Simulation summary

formula  symmetry  system  experimental value  method  result
In2CuO4  I4/mmm  -  -  r2SCAN meta-GGA  average DOS within approximately ±0.2 eV of the Fermi level 0.100 states/eV per atom
NbMoCo  Cm  -  -  rev-vdW-DF2  computed E_gap 0.0 eV
LiO2Br  P42/ncm  ε_biax = -1.2% in the (001) plane  -  r2SCAN+D3(BJ)  computed E_gap 1.8 eV
MgSc2CSn  P4/mmm  -  -  DFT (PBEsol)  frequency of the lowest Γ-point optical mode (negative values denote imaginary frequencies) 142.0 1/cm
HfSn2O6  P-31m  -  -  r2SCAN meta-GGA  formation enthalpy -2.5 eV atom⁻¹
NiWO4  P2/c  spins parallel  NiWO4 (P2/c): ordered moment = 2.25 μB (single crystal, for Ni, single-crystal neutron diffraction)  r2SCAN meta-GGA  largest atomic spin magnetic moment 1.645 Bohr magnetons
WMnFeGa  F-43m  -  -  r2SCAN meta-GGA  incompressibility 270 GPa
Sc3As2Te  P-3m1  -  -  r2SCAN meta-GGA  average DOS within approximately ±0.2 eV of the Fermi level 0.280 states/eV per atom; G_VRH 55.49 GPa; aggregate Young's modulus Y (VRH) 135.9 GPa; elastic constant C11 154.4 GPa; elastic constant C12 42.43 GPa; elastic constant C13 51.84 GPa